Crystal; Space group; Case; Method; Result; experiment
Sb2S3; C2/m, No. 12; -; r2SCAN+rVV10; "calculated largest spacing between adjacent energy levels near the Fermi level 1.363 eV; calculated E_gap (HOMO-LUMO) 1.363 eV"; Sb2S3 (stibnite, Pnma): band gap = 1.72 eV
InGa2N3; I-4m2, No. 119; -; GGA-PBEsol; "calculated largest spacing between adjacent energy levels near the Fermi level 0.660 eV; calculated E_gap (HOMO-LUMO) 0.660 eV"; -
InGa4AlP6; P1, No. 1; -; r²SCAN; "calculated largest spacing between adjacent energy levels near the Fermi level 1.669 eV; calculated E_gap (HOMO-LUMO) 1.669 eV"; -
trigonal kalsilite (KAlSiO4); -; -; WC; "calculated largest spacing between adjacent energy levels near the Fermi level 4.682 eV; calculated E_gap (HOMO-LUMO) 4.682 eV"; -
SiO2; P1, No. 1; B dopant on a Si site (site 4 of 4), sublattice concentration 1/8; HSE06@PBE; "calculated largest spacing between adjacent energy levels near the Fermi level 5.181 eV; calculated E_gap (HOMO-LUMO) 2.148 eV; total magnetization of the cell 1 μ_B; maximum site-projected spin moment 0.277 μ_B"; undoped SiO2 (quartz, P3121): band gap = 9.0 eV (approximate)
AlAsN2O; Cc; Hg substituting for Al, 1 in 6; GGA-PBEsol; "calculated largest spacing between adjacent energy levels near the Fermi level 2.361 eV; calculated E_gap (HOMO-LUMO) 0.223 eV"; -
Ruddlesden–Popper Sr3Ti2O7; I4/mmm, No. 139; Ta dopant on a Ti site, sublattice concentration 1/4; vdW-DF-C09; "calculated largest spacing between adjacent energy levels near the Fermi level 2.154 eV; calculated E_gap (HOMO-LUMO) 0.000 eV"; undoped Sr3Ti2O7 (layered perovskite, I4/mmm): band gap = 3.2 eV
calcite-type GaBO3; -; Zn dopant on a B site, sublattice concentration 1/8; HSE; "calculated largest spacing between adjacent energy levels near the Fermi level 4.438 eV; calculated E_gap (HOMO-LUMO) 0.000 eV; total magnetization of the cell 1 μ_B; maximum site-projected spin moment 0.214 μ_B"; -
CdSn5S6; Pm, No. 6; In dopant on a Sn site (site 3 of 5), sublattice concentration 1/10; r2SCAN+rVV10; "calculated largest spacing between adjacent energy levels near the Fermi level 0.240 eV; calculated E_gap (HOMO-LUMO) 0.000 eV"; -
ordered In0.4Al0.6As; C2, No. 5; -; GGA-PBE; "calculated largest spacing between adjacent energy levels near the Fermi level 0.808 eV; calculated E_gap (HOMO-LUMO) 0.808 eV"; -
BN; P-6m2, No. 187; -; HSE06@PBE; "calculated largest spacing between adjacent energy levels near the Fermi level 5.647 eV; calculated E_gap (HOMO-LUMO) 5.647 eV"; optical gap = 6.04 eV (deep-UV cryogenic micro-photoluminescence of the exciton)
YSc2InN4; I4/mmm; -; WC; "calculated largest spacing between adjacent energy levels near the Fermi level 0.650 eV; calculated E_gap (HOMO-LUMO) 0.650 eV"; -
Pb2TiSnO6; I4mm, No. 107; F dopant on an O site (next to 1 Sn), 8.33% F doping; mBJ; "calculated largest spacing between adjacent energy levels near the Fermi level 1.645 eV; calculated E_gap (HOMO-LUMO) 0.918 eV"; -
defect chalcopyrite CdAl2Se4; -; neutral Cd interstitial, calculated in a cell of 35 atoms; LAK; "calculated largest spacing between adjacent energy levels near the Fermi level 2.914 eV; calculated E_gap (HOMO-LUMO) 0.000 eV"; undoped CdAl2Se4 (I-4): band gap = 3.08 eV (13 K, optical energy gap)
Cu2ScAlO4; P2/m, No. 10; neutral Sc-on-Cu antisite (6-fold site), calculated in a cell of 32 atoms; GGA-PBEsol; "calculated largest spacing between adjacent energy levels near the Fermi level 1.539 eV; calculated E_gap (HOMO-LUMO) 0.000 eV"; -
ScBiSb2Te6; -; neutral Te-site vacancy (site 2 of 6) in a sheet, calculated in a cell of 20 atoms; HSE; "calculated largest spacing between adjacent energy levels near the Fermi level 0.406 eV; calculated E_gap (HOMO-LUMO) 0.406 eV"; -